Crystal; Symmetry; Theory; Result; measured
Cu2Cr5Se8; Pm; r²SCAN+rVV10; V/N 19 Å³ per atom; -
B2 PdCu; -; r²SCAN; formation energy -0.1 eV atom⁻¹; formation enthalpy = -25.3 kJ/mol
CaMoO3; Pnma; r²SCAN+U; "maximal altermagnetic spin-splitting energy 0.07 eV; average altermagnetic spin splitting 0.011 eV; energy gain of the most stable altermagnetic configuration over the lowest non-altermagnetic one 15.4 meV per magnetic atom"; -
IrTeI; Pnma; r²SCAN+D4; magnetic moment per atom 0.0 Bohr magnetons per atom; -
RaCa₂Bi₂; Cmc2₁, no. 36; HSE; calculated minimum direct band gap 1.12 eV; -
alpha-sodium antimony disulfide; -; r²SCAN; electronic contribution to the dielectric constant from r2SCAN 6.87; -
Sr2NiIrO6; R-3; r²SCAN; magnetic moment per atom 0.0 Bohr magnetons per atom; -
Fe₂O₃ (ferric oxide); Cmc2₁, no. 36; PBE+U; formation energy -1.6 eV atom⁻¹; Fe2O3 (haematite, R-3c): formation enthalpy = -824.2 kJ/mol (298.15 K)
CaSO₄ (calcium sulfate); I4₁/amd, no. 141; DD-r²SCANH; DD-r2SCANH minimum direct gap minus fundamental gap 0.00 eV; -
ThTiN₃; Pbam, no. 55; HSE; calculated minimum direct band gap 1.26 eV; -
GaMo₄Se₈; Imm2, no. 44; GGA-PBE; "crystallographic density Dx 6.62 g/cc; signed distance to the hull of all other phases (positive above) 59 meV atom⁻¹; cohesive energy (E_coh) 4.35 eV atom⁻¹"; -
Rb₃Co₄O₈; C2, no. 5; r²SCAN+U; "site magnetic moment (max.) 2.91 μ_B; saturation magnetization 0.05 T; magnetic energy difference ΔE = E_other − EFM (lowest-energy other order) -357.1 meV per magnetic atom"; -